## Li2GaAlO4 (C2221)
PBEsol results
formation enthalpy: -2.40 eV/atom

## intermetallic PtAuSn8(010) surface (C222), 11.8 Å thick film
PBE results
D(E) averaged from about 0.2 eV below to about 0.2 eV above EF: 0.458 states/eV per atom

## InGa2As2Sb (P3m1)
PET-MAD-S 1.6+D3(BJ) (machine-learned potential) results
V/N: 26.2 Å³/atom

## SnZnTeSe (R3m), atomically thin sheet, 2 layers thick
rev-vdW-DF2 results
energy of cleavage: 1.16 J m⁻²

## GST124(10-11) surface (R-3m), 11.0 Å thick film
r2SCAN results
work function: 4.91 eV

## t-zirconia(100) surface, 5.4 Å thick film
LDA results
valence band maximum below the vacuum level: 5.05 eV

## WSeTe (P63mc), atomically thin sheet, number of layers: 1
HSE06 results
remark: doubtful
valence band maximum below the vacuum level: 4.94 eV

## orthorhombic germanium monosulfide (Pnma), atomically thin sheet, number of layers: 1
HSE06@PBE results
calculated Eg^dir: 2.482 eV
lab value: bulk GeS (Pnma): smallest direct gap = 1.6 eV (single crystal, room-temperature absorption)